DFT results

Within GGA-PBEsol, YNi$_{2}$Zn (No. 194) is found to have a cell volume per atom of 16 Å³ per atom.

Within GGA-PBEsol, NbWMoO$_{9}$ (No. 156) (remark: doubtful) is found to have a cell volume per atom of 14 Å³ per atom.

Within r²SCAN, Cu$_{2}$AuSn$_{2}$ (No. 156) is found to have a cell volume per atom of 19 Å³ per atom.

RhCuTe$_{4}$ (No. 10) (at p = 2 GPa) was studied in MACE-MPA-0 (machine-learned potential), where its cell volume per atom equals 25 Å³ per atom.

Within GGA-PBEsol, SrCaSi (No. 131) is found to have a cell volume per atom of 33 Å³ per atom. When SrCaSi (Pnma) is measured, the volume is 30.63 Å³/atom (diffraction).

Within GGA-PBEsol, HfGe (No. 62) is found to have a cell volume per atom of 18 Å³ per atom.

magnesium orthosilicate (No. 36) (at p = 5 GPa) was studied in r²SCAN, where its cell volume per atom equals 8 Å³ per atom. As measured, Mg2SiO4 (Pnma) at ambient pressure has a volume of 10.34 Å³/atom (diffraction).

SnPbGe$_{3}$Si$_{3}$ (No. 6) was studied in GGA-PBEsol, where its cell volume per atom equals 25 Å³ per atom.

Within HSE03, Ag$_{2}$CuIn (No. 123) is found to have a cell volume per atom of 17 Å³ per atom.

Within r²SCAN, ZrTiCu (No. 107) is found to have a cell volume per atom of 17 Å³ per atom.

MgZn$_{5}$GeO$_{8}$ (No. 71) was studied in GGA-PBEsol, where its cell volume per atom equals 10 Å³ per atom.

CuAuSn (No. 139) ((001) in-plane biaxial strain of +1.5%) was studied in MS-PBEl, where its cell volume per atom equals 18 Å³ per atom.

MoPd$_{3}$ (No. 166) was studied in EAM (force field), where its cell volume per atom equals 15 Å³ per atom.

Within GGA-PBEsol, Bi$_{3}$GaO (No. 221) is found to have a cell volume per atom of 24 Å³ per atom.

ZrNbN$_{2}$ (No. 59) was studied in GGA-PBEsol, where its cell volume per atom equals 11 Å³ per atom.

Within r²SCAN+SOC, HfTiZnIn (No. 99) ((001) in-plane biaxial strain of -1.2%) is found to have a cell volume per atom of 18 Å³ per atom.

HfTa$_{2}$WO$_{10}$ (No. 99) was studied in r²SCAN, where its cell volume per atom equals 14 Å³ per atom.

Within MACE-MPA-0 (machine-learned potential), InGa$_{2}$N$_{3}$ (No. 119) is found to have a cell volume per atom of 13 Å³ per atom.

LaPd2B2C (I4/mmm) was studied in WC, where its cell volume per atom equals 13 Å³ per atom.

TaCuAl (No. 74) was studied in r²SCAN, where its cell volume per atom equals 14 Å³ per atom.

TaPdS2 (P-6m2) was studied in LDA+SOC, where its cell volume per atom equals 17 Å³ per atom.

Ca$_{2}$TaN$_{3}$ (No. 15) was studied in r²SCAN+D3(BJ)-ATM, where its cell volume per atom equals 15 Å³ per atom.

Within r²SCAN, SrB$_{2}$Se$_{4}$ (No. 66) is found to have a cell volume per atom of 23 Å³ per atom.

Ta$_{4}$Au (No. 69) was studied in r²SCAN, where its cell volume per atom equals 18 Å³ per atom.

Within r²SCAN, ZrRhAuZn (No. 119) is found to have a cell volume per atom of 16 Å³ per atom.

SrRh2As2 (I4/mmm) (+2.4% uniaxial strain along [001]) was studied in GGA-PBEsol, where its cell volume per atom equals 19 Å³ per atom.

AlVO4 (F-43m) was studied in GGA-PBEsol, where its cell volume per atom equals 21 Å³ per atom.

Within HSE06+D3, carbon dioxide (No. 62) is found to have a cell volume per atom of 15 Å³ per atom. In experiments on CO2 (Pa-3), the volume is 14.82 Å³/atom (150 K, diffraction).

ScTiAl6 (Fm-3m) was studied in r²SCAN, where its cell volume per atom equals 16 Å³ per atom.

Within r²SCAN, Zr$_{6}$AlN (No. 148) is found to have a cell volume per atom of 20 Å³ per atom.

Within r²SCAN, ScIn2S4 (Imma) is found to have a cell volume per atom of 23 Å³ per atom.

HfSi$_{2}$GeSe$_{8}$ (No. 35) was studied in MACE-MPA-0 (machine-learned potential), where its cell volume per atom equals 24 Å³ per atom.